crystal & space group & system & lab value & functional & result \\
\hline
La$_{2}$FeAlO$_{6}$ & No. 123 & external pressure of 20 GPa & - & PBEsol & volumetric strain -8.387 % \\
hcp Zn & P63/mmc & at 15 GPa & Zn (P63/mmc) at ambient pressure: volume = 15.21 Å³/atom (diffraction) & SCAN & mean atomic volume 12.2 Å^3/atom \\